Computed values

crystal & space group & system & theory & remark & V/N [A^3/atom] & observed \\
\hline
BaIr2P2 (barium iridium phosphide) & I4/mmm & - & r2SCAN & - & 20.0 & volume 19.58 Å³/atom (diffraction) \\
NiPdF6 (nickel palladium fluoride) & R-3 & - & r²SCAN+U & - & 11.7 & - \\
BaCuSi2P3 & P21/m & - & r2SCAN & - & 21.9 & - \\
Ba6RhIn & C2/m & - & r²SCAN+rVV10 & - & 51.5 & - \\
(YxSb1−x)2O3 (x = 0.979) & Ia-3 & randomly substituted solid solution & r2SCAN & The cell didn't keep the structure that is given, since the atoms of one kind of site moved 0.13 Å together, so its values are those of a distorted form & 15.0 & - \\
Mn0.5Cr1.5B & I4/mcm & random alloy & r2SCAN & - & 9.3 & - \\
NiAs-type CrTe & - & - & r2SCAN & - & 23.8 & volume 21.31 Å³/atom (diffraction) \\
Sc0.25Ta0.75CoGe & Pnma & random alloy & r2SCAN & - & 14.2 & - \\
Ca2NiO4 (calcium nickel oxide) & I4/mmm & - & r²SCAN+U & - & 11.4 & - \\
SnS1−xSex (x = 0.375) & Pnma & randomly substituted solid solution & r²SCAN+rVV10 & - & 25.6 & - \\
LaCuxRh1−xGe2 (x = 0.75) & Cmcm & randomly substituted solid solution & r2SCAN & - & 20.2 & - \\
Sr2B2O5 & P21/c & - & r2SCAN & - & 13.7 & volume 13.56 Å³/atom (diffraction) \\
Zr8Co2N & C2/m & - & r2SCAN & - & 18.9 & - \\
GaBr & C2/m & - & r²SCAN+rVV10 & - & 31.3 & - \\
IrSbS0.25Te0.75 & P213 & random alloy & r2SCAN & - & 21.5 & - \\
LixAg1−xTaO3 (x = 0.5) & R3c & randomly substituted solid solution & r2SCAN & - & 11.6 & - \\
Y2Pd2Cu15 & R-3m & - & r2SCAN & - & 13.7 & - \\
(HfxTa1−x)2Si (x = 0.25) & I4/mcm & randomly substituted solid solution & r2SCAN & - & 16.5 & - \\
ScNbxTa1−xO4 (x = 0.5) & P2/c & randomly substituted solid solution & r2SCAN & - & 11.6 & - \\
WxZr1−xS2 (x = 0.85) & R3m & randomly substituted solid solution & r²SCAN+rVV10 & - & 18.6 & - \\
CuAl0.75In0.25Se2 & I-42d & random alloy & r2SCAN & - & 22.3 & - \\
CdxMn1−xSe (x = 0.25) & P63mc & randomly substituted solid solution & r²SCAN+rVV10 & - & 25.6 & - \\
ST12 Ge & - & - & r2SCAN & - & 20.9 & volume 20.45 Å³/atom (diffraction) \\
Ti-Ta-Bi compound TiTaBi & P4/nmm & - & r²SCAN+rVV10 & - & 22.0 & - \\
GeS & Cmcm & - & r²SCAN+rVV10 & - & 20.1 & GeS (Pnma): volume 20.48 Å³/atom (diffraction) \\
InxY1−xTe (x = 0.5) & Fm-3m & randomly substituted solid solution & r²SCAN+rVV10 & - & 32.6 & - \\
Al3BC3 & R-3m & randomly substituted solid solution & r2SCAN & The cell didn't keep the structure that is given, since its atoms lie 0.30 Å (rms) from their sites, so its values are those of a distorted form & 10.4 & - \\
stannite-type CuZn2GaSe4 & - & - & r2SCAN & - & 22.3 & - \\
CaBi2O6 (calcium bismuth oxide) & P-31m & - & r2SCAN & - & 14.7 & - \\
SrMoO3 & P4/mmm & - & r²SCAN+U & - & 12.9 & - \\
BaMnSbF & P4/nmm & - & r²SCAN+rVV10 & - & 24.2 & - \\
Tl2AgBr2Cl & Cmc21 & - & r²SCAN+rVV10 & - & 30.9 & - \\